First-principles data

| crystal | space group | case | experiment | functional | remark | result |
|---|---|---|---|---|---|---|
| monoclinic BaPbO3 perovskite | - | on the lattice of SrPbO3 | - | r2SCAN+rVV10 | - | calculated bandgap 1.53 eV |
| ZnRh2 | Fd-3m | - | - | HSE | - | lowest zone-center optical phonon frequency (negative if imaginary) -117.3 1/cm |
| SrCaMgPAs | Cmc2_1 | at 1.5 GPa | - | HSE | without LO-TO splitting | ω_max(Γ) 350 1/cm |
| CuIn4AlS8 | P-42m | on the lattice of CuIn4AlSe8 | - | r²SCAN | - | lowest zone-center optical phonon frequency (negative if imaginary) 50.78 1/cm |
| CsZnSbBrCl5 | P1 | - | - | r²SCAN | - | formation energy -1.38 eV atom⁻¹ |
| CoAg5 | Cmmm | - | - | vdW-DF2 | not the ground state | cell volume per atom 18.9 Å³/atom |
| Rh2Ge | P-62m | - | - | optB88-vdW | - | N(E) within ~0.2 eV of E_F 0.865 states/eV per atom |
| GaIn4P2As3 | I-4m2 | - | - | PET-MAD-S 1.6 (machine-learned potential) | - | second-order elastic constant C44 41.43 GPa; Poisson's ratio (Voigt–Reuss–Hill average) 0.283; empirically estimated Vickers hardness 4.694 GPa; polycrystalline longitudinal sound velocity 4.447 km/s; polycrystalline shear wave velocity 2.447 km/s; Debye characteristic temperature from elastic data 273.8 K |
| RuGa2 | Fddd | -2% biaxial strain in the (100) plane | unstrained RuGa2 (Fddd): band gap = 0.42 eV (thermal gap) | GGA-PBEsol | - | calculated bandgap 0.33 eV |
| TaPd | P4/nmm | - | - | r2SCAN+rVV10 | - | cell volume per atom 16.3 Å³/atom |
| YTiRu2 | P4/mmm | - | - | r²SCAN | - | formation energy -0.52 eV atom⁻¹ |
| ScInN2 | R-3m | - | - | MVS | - | m_h* (harmonic average over directions) 0.428 m0 |
| Sn3Ge3S2Se2Te2 | Cm | - | - | GGA-PBEsol | - | formation energy -0.28 eV atom⁻¹ |
| Te4As3PI4 | P3m1 | +2.4% uniaxial strain along [1-100], other dimensions held | - | r2SCAN+D3(BJ) | - | elastic strain energy 3.805 meV per atom; uniaxial tensile stress (negative in compression) 1.565 GPa |
| Ni2CuAgC8N8 | Amm2 | - | - | rVV10 | - | net magnetic moment μ 0.00 μB per atom |
| CsNaOsO4 | I-4 | - | - | GGA-PBEsol | - | second-order elastic constant C33 23.98 GPa; second-order elastic constant C44 3.55 GPa; Poisson's ratio (Voigt–Reuss–Hill average) 0.346; polycrystalline longitudinal sound velocity 2.334 km/s; polycrystalline shear wave velocity 1.133 km/s; Debye characteristic temperature from elastic data 133.3 K |
| SnGeSi | P3m1 | -1% biaxial strain in the (0001) plane | - | revTPSS | - | N(E) within ~0.2 eV of E_F 0.040 states/eV per atom |
| VCo3Al2 | P4/mmm | +2.4% uniaxial strain along [001] | - | HSE | doubtful: the run may have ended in a false, metastable or unconverged electronic or spin state; without LO-TO splitting | ω_max(Γ) 332 1/cm |
| InBiSnS | R3m | - | - | PET-OMat-S (machine-learned potential) | - | cell volume per atom 33.6 Å³/atom |
| GeSe | I4/mmm | at 2 GPa | GeSe (Pnma) at ambient pressure: volume = 22.91 Å³/atom (diffraction) | rVV10 | - | cell volume per atom 23.8 Å³/atom |
| CuSn2 | I4/mcm | - | - | GGA-PBEsol | - | cell volume per atom 20.3 Å³/atom |
| HfVGa | Imma | - | - | PET-MAD-S 1.6 (machine-learned potential) | - | lowest zone-center optical phonon frequency (negative if imaginary) 67.53 1/cm |
| Ca2Zn2AsS2Cl | Imm2 | - | - | r²SCAN | - | cell volume per atom 22.4 Å³/atom |
| In5P3SO2 | Pmm2 | - | - | MACE-MPA-0+D3(BJ) (machine-learned potential) | - | formation energy -0.55 eV atom⁻¹ |